Computed values

monoclinic As2O3 [P21, monoclinic] by r²SCAN+rVV10 => magnetic moment 0.00 μB per atom
tetragonal Nd3Si6N11 [P4bm, tetragonal] by DFT-r2SCAN => density 5.08 g/cm³, energy above competing phases -48 meV/atom
trigonal Al2Ti4CN [P-3m1, trigonal] by DFT-r2SCAN => shear modulus 122 GPa, Young's modulus 291 GPa; vs measured: Ti2AlC0.5N0.5 (alloy, MAX phase, hexagonal, P63/mmc): shear modulus 123 GPa; Ti2AlC0.5N0.5 (alloy, P63/mmc): Young's modulus 290 GPa (300 K, resonant ultrasound spectroscopy)
tetragonal MoPa2 (103) [I4/mmm, tetragonal] by DFT-r2SCAN => work function 3.53 eV
langasite-type NbAl3Ca3Si2O14 by a search for surface states (r²SCAN) => calculated reach of empty surface states into the gap 0.00 eV, calculated reach of filled surface states into the gap 1.10 eV, calculated part of the gap that surface states fill 1.10 eV
ZrSi2 [Cmcm], (010) surface by DFT-PBEsol => work function 4.22 eV; vs measured: ZrSi2 (Cmcm): work function 3.95 eV
tetragonal AuLa5Te4 [I4/m, tetragonal] by r²SCAN+rVV10 => shear modulus 28 GPa, Young's modulus 73 GPa
cubic Hf32F [Pm-3m, cubic], no spin by DFT-r2SCAN => calculated band gap 0.00 eV
tetragonal ordered Mg0.5Cd0.5GeP2 (110) [I-4, tetragonal] by band alignment in G0W0 (on r²SCAN's bands) => ionisation energy by G0W0 6.13 eV, electron affinity by G0W0 3.86 eV, margin for making hydrogen at pH 7 by G0W0 0.17 eV, margin for making oxygen at pH 7 by G0W0 0.87 eV, limiting margin for splitting neutral water by G0W0 at the most stable face 0.17 eV
monoclinic Au4Ba3Sb4 (80-1) [C2/m, monoclinic] by r²SCAN+rVV10 => surface energy 0.62 J/m²
orthorhombic W5V6Ti [Immm, orthorhombic], compare: elements by DFT (LDA) => calculated band gap in LDA 0.00 eV
alpha-Al2SrO4, Vac_O^{×} center, O-rich by DFT-r2SCAN => formation energy 6.48 eV